Simulation summary

crystal & symmetry & case & theory & remark & result & expt. \\
\hline
Er2NiSn6 & Cmmm & - & LDA & - & density 9.15 g/cm³; states at Fermi level 0.33 per eV per atom & - \\
Ti2NbC3 & P-3m1 & - & r2SCAN & - & volume 10.5 Å³ per atom & - \\
scandium oxyiodide (ScOI) & P4/nmm, no. 129 & (001) surface plane & r2SCAN+D4 & - & surface energy 0.11 J/m² & - \\
GaLaNi(101) slab & Pnma, no. 62 & - & RPBE & - & adsorption energy of whole N2 in RPBE -0.43 eV & - \\
Ge$_{4}$Mo$_{3}$Si$_{2}$ & Pnma, no. 62 & compare: mixture & LDA & - & volume in LDA 14.66 Å³ per atom; formation energy in LDA -0.359 eV per atom & - \\
1300 °C-grown cubic GaN (anion share 1) Mg-doped to 10^17.8 cm⁻³ & - & - & HSE (33% exact exchange) & - & acceptor level 0.351 eV & - \\
Nd2TeS2 & P-3m1 & - & r2SCAN+rVV10 & 4f moments left out & net magnetic moment 0.00 μB per atom & - \\
Mg$_{2}$Pr & P4/nmm, no. 129 & - & r2SCAN & - & volume 27.2 Å³ per atom & Mg2Pr (Fd-3m): volume 27.33 Å³/atom (diffraction) \\
MgPd$_{5}$ & P4/mmm, no. 123 & - & r2SCAN & - & density 10.23 g/cm³; energy above competing phases 9 meV/atom; cohesive energy 4.03 eV/atom; states at Fermi level 1.12 per eV per atom & - \\
In$_{2}$Li$_{2}$O$_{5}$Zn & Cm, no. 8 & - & r2SCAN & - & formation energy -1.85 eV per atom & - \\
CuBr grown in a hydrogen ambient (10^−3 bar, 212 °C, anion share 1) with Li at a doping level of 10^19.4 cm⁻³ and given a post-growth anneal at 200 °C & - & - & HSE (33% exact exchange) defect energies in mass action & hydrogen from H2 or its compound with the anion, whichever gives it the lower chemical potential & log10 of the holes per cm³ 18.99; log10 of the compensating charge per cm³ 12.42; supersaturation -0.216 eV & - \\
scheelite-type hafnium germanate & - & - & r2SCAN & - & formation energy -2.83 eV per atom & - \\